Computed values

## monoclinic GeSiS2Se2 [No. 5]
PET-OMat-S (machine-learned potential) results
remark: without LO-TO splitting
top zone-centre optical mode: 496 cm^-1

## SrGaB2O6 [R-3]
PBEsol results
remark: without LO-TO splitting
top zone-centre optical mode: 1223 cm^-1

## trigonal GeSn2 [No. 156]
PBEsol results
remark: without LO-TO splitting
top zone-centre optical mode: 219 cm^-1

## GaInO3 II, at 3 GPa
PBEsol results
remark: without LO-TO splitting
top zone-centre optical mode: 667 cm^-1

## trigonal Sc2CH2 [No. 164]
LDA results
remark: without LO-TO splitting
top zone-centre optical mode: 1170 cm^-1

## monoclinic CaC2N2Se2 [No. 15], +1.2% uniaxial strain along [010]
r²SCAN results
remark: without LO-TO splitting
top zone-centre optical mode: 2073 cm^-1

## orthorhombic Cu2AgPS4 [No. 31], -1.6% biaxial strain in the (001) plane
PBEsol results
remark: without LO-TO splitting
top zone-centre optical mode: 505 cm^-1

## zinc-blende CdTe [No. 216], at 4 GPa
PBEsol results
remark: without LO-TO splitting
top zone-centre optical mode: 163 cm^-1
measured: CdTe (F-43m) at ambient pressure: highest zone-centre phonon 141 cm⁻¹ (Raman scattering)

## orthorhombic Rh5W3 [No. 38], at 4.5 GPa
r²SCAN results
remark: without LO-TO splitting
top zone-centre optical mode: 254 cm^-1

## tetragonal GaInAsP [No. 115], -1.5% uniaxial strain along [001]
PET-OMat-S (machine-learned potential) results
remark: without LO-TO splitting
top zone-centre optical mode: 326 cm^-1

## tetragonal NiPtTi2Ge2 [No. 115]
PET-OMat-S (machine-learned potential) results
remark: without LO-TO splitting
top zone-centre optical mode: 284 cm^-1

## Ge2C [I-4m2]
PBEsol results
remark: without LO-TO splitting
top zone-centre optical mode: 633 cm^-1

## orthorhombic Mo5Ta [No. 65], at 5 GPa
EAM (force field) results
remark: without LO-TO splitting
top zone-centre optical mode: 281 cm^-1

## rhombohedral GeSiC2 [No. 160], +1% uniaxial strain along [0001]
r²SCAN results
remark: without LO-TO splitting
top zone-centre optical mode: 885 cm^-1

## trigonal BeS [No. 164], -3% biaxial strain in the (0001) plane, other dimensions held
SevenNet-0+D3(BJ) (machine-learned potential) results
remark: without LO-TO splitting
top zone-centre optical mode: 598 cm^-1

## orthorhombic Hf2PbCaO6 [No. 44]
PBEsol results
remark: without LO-TO splitting
top zone-centre optical mode: 794 cm^-1

## rhombohedral Zn6CdS7 [No. 160], +1.8% shear strain between [11-20] and [0001]
Stillinger-Weber (force field) results
remark: without LO-TO splitting
top zone-centre optical mode: 467 cm^-1

## tetragonal Fe2BaC2 [No. 139], -1.5% biaxial strain in the (001) plane
HSE06 results
remark: without LO-TO splitting
top zone-centre optical mode: 627 cm^-1

## tetragonal GaNi2Co [No. 123], -2% uniaxial strain along [001]
HSE06 results
remark: doubtful; without LO-TO splitting
top zone-centre optical mode: 291 cm^-1

## MgCdO2 [R3m]
r²SCAN results
remark: without LO-TO splitting
top zone-centre optical mode: 567 cm^-1

## rhombohedral Si3Te4 [No. 166]
r²SCAN+rVV10 results
remark: without LO-TO splitting
top zone-centre optical mode: 323 cm^-1

## trigonal TaZr2SiC4 [No. 156], +1.5% biaxial strain in the (11-20) plane
PBEsol results
remark: without LO-TO splitting
top zone-centre optical mode: 735 cm^-1

## Cu2HgSiS4 [Pc], +1.5% shear strain between [001] and [010]
PBEsol results
remark: without LO-TO splitting
top zone-centre optical mode: 504 cm^-1

## tetragonal Zn2Ca3Na [No. 99], on the lattice of SrCa3Zn2
PET-OMat-S (machine-learned potential) results
remark: without LO-TO splitting
top zone-centre optical mode: 151 cm^-1